Compound  Space group  Functional  Remark  V/N [Å³ per atom]  lab value
CoPtNi  P3m1  PBEsol  -  12.3  -
K2PtCl6-type Rb2WCl6  -  PET-OMAD-S (machine-learned potential)  -  26.5  volume 27.42 Å³/atom (293 K, diffraction)
PbHgSeTe  P6_3mc  PBE+D3(BJ)  -  35.2  -
CoNiAsI  P3m1  LDA  -  19.3  -
ordered GaAs0.75P0.25  P-43m  GFN1-xTB (tight binding)  -  23.6  -
ordered Hg0.75Zn0.25Se0.5Te0.5  Pm  PET-MAD-S 1.6 (machine-learned potential)  -  30.7  -
AlInGaAs3  Cc  PBE  -  25.7  -
ordered W0.5Mo0.5O2  Cmmm  r2SCAN  -  11.0  -
Ge2Sb2Te5  Cm  PBEsol  -  29.8  -
KPbBr3  Amm2  PET-MAD-S 1.6 (machine-learned potential)  -  38.7  -
RuRhCoAl3  Amm2  MACE-MPA-0 (machine-learned potential)  -  13.0  -
ordered In0.6Al0.4P  Imm2  SevenNet-0 (machine-learned potential)  -  23.9  -
MgZn2Si3N6  Cm  PBE+D3(BJ)  -  10.6  -
ordered Mg0.25Zn0.75O  Amm2  PET-OMAD-S (machine-learned potential)  -  12.4  -
clausthalite (PbSe)  -  PBE  -  30.0  volume 28.71 Å³/atom (diffraction)
ordered Al0.5Ga1.5O3  Cm  revPBE+D3  -  10.5  -
Ba2N  R-3m  PBEsol  -  33.8  volume 35.03 Å³/atom (293 K, diffraction)
InGa2ScO6  Cm  SevenNet-0 (machine-learned potential)  -  12.5  -
B20 PtAl  -  MEAM (force field)  -  14.5  -
ordered Sn0.5Ge0.5Se0.5S0.25Te0.25  Pm  rev-vdW-DF2  -  26.4  -
HfPtS4  C2/m  r2SCAN+D3(BJ)  -  20.9  -
CdGeI4  Pm  PBE+D3(BJ)  -  35.3  -
MgScGaO4  R3m  MACE-MPA-0 (machine-learned potential)  -  11.6  -
Al2CO  P-6m2  PBE  -  10.7  -
BC2N  Pmm2  PET-OMAD-S (machine-learned potential)  -  5.8  -
H16AsP3F4  Cm  SevenNet-l3i5+D3(BJ) (machine-learned potential)  -  20.0  -
Ga4P3N  Cm  PBEsol  doubtful: it relaxed to a cell whose proportions differ from the given one's by over 8%  17.8  -
Cs2SnClI5  I4mm  PBE  -  47.2  -
GaAlNP  R3m  MACE-MPA-0 (machine-learned potential)  -  15.9  -
YInGa4Al2N8  Cm  PBEsol  -  12.3  -
V2SbTeS  P2_1/m  PBEsol  -  18.9  -
Al3Ni  Pm-3m  EAM (force field)  -  13.7  -